Computed values

HSE06 hybrid DFT gives tetragonal LiSrSeF (P4/nmm, tetragonal) an atomic volume of 19 Å3/atom.
r²SCAN+rVV10 predicts that hexagonal LiBaBi (P-62m, hexagonal) has an atomic volume of 33 Å3/atom.
r2SCAN meta-GGA predicts that orthorhombic Na2LiAl2P3 (C2221, orthorhombic) has an atomic volume of 19 Å3/atom.
r2SCAN meta-GGA predicts that monoclinic Li4Re5N10 (Cm, monoclinic) has an atomic volume of 10 Å3/atom.
r2SCAN meta-GGA gives rhombohedral Fe3CoGe4 (R3, rhombohedral) an atomic volume of 13 Å3/atom.
r2SCAN meta-GGA gives orthorhombic Na2FeS2 (Ibam, orthorhombic) an atomic volume of 20 Å3/atom.
r2SCAN meta-GGA gives hexagonal U3Rh2CuZn3H2 (P-62m, hexagonal) an atomic volume of 16 Å3/atom.
r2SCAN meta-GGA predicts that orthorhombic Cs2PtAs2 (Cmcm, orthorhombic) has an atomic volume of 33 Å3/atom.
r²SCAN+rVV10 gives HgCl (Fdd2) an atomic volume of 27 Å3/atom. In experiments on HgCl (I4/mmm), the volume is 27.35 Å³/atom (diffraction).
r2SCAN meta-GGA gives cubic Pd6Au2B (Fm-3m, cubic) an atomic volume of 15 Å3/atom.
r2SCAN meta-GGA predicts that rhombohedral W8Os2C9 (R-3m, rhombohedral) has an atomic volume of 11 Å3/atom.
r2SCAN meta-GGA predicts that La2MgAg (Fm-3m) has an atomic volume of 30 Å3/atom.
DFT (PBE) gives Li2Mo3S4 (P1) an atomic volume of 17 Å3/atom.
r2SCAN meta-GGA gives tetragonal LiMnAlAs2 (P-4m2, tetragonal) an atomic volume of 20 Å3/atom.
r2SCAN meta-GGA predicts that hexagonal Si2O(SO4)3 (P63/m, hexagonal) has an atomic volume of 16 Å3/atom.
PBE0 predicts that layered perovskite K2ZnF4 has an atomic volume of 16 Å3/atom. As measured, K2ZnF4 (I4/mmm) has a volume of 15.42 Å³/atom (diffraction).
r²SCAN+U predicts that monoclinic Co2Nb4O13 (C2/m, monoclinic) (without spin polarization) has an atomic volume of 13 Å3/atom.
HSE06+D3 predicts that orthorhombic FeCl2·2H2O (Immm, orthorhombic) has an atomic volume of 12 Å3/atom. Experimentally, FeH4Cl2O2 (C2/m) has a volume of 12.06 Å³/atom (diffraction).
r2SCAN meta-GGA predicts that hexagonal Hf3Ir3BeSi2 (P-62m, hexagonal) has an atomic volume of 15 Å3/atom.
r2SCAN meta-GGA predicts that tetragonal ScOF (I41md, tetragonal) has an atomic volume of 14 Å3/atom. Experimentally, ScOF (P21/c) has a volume of 11.46 Å³/atom (diffraction).
r2SCAN meta-GGA gives orthorhombic BeSiS3 (C2221, orthorhombic) an atomic volume of 18 Å3/atom.
DFT (PBE) gives Co2(AsO4)Cl (P21/m) an atomic volume of 14 Å3/atom. As measured, Co2(AsO4)Cl (P21/m) has a volume of 13.98 Å³/atom (diffraction).
DFT (PBE) predicts that InO(OH) (Pmn21) has an atomic volume of 10 Å3/atom. In experiments on it, the volume is 9.80 Å³/atom (diffraction).
r²SCAN+U gives tetragonal BeMnCl4 (I-4, tetragonal) an atomic volume of 25 Å3/atom.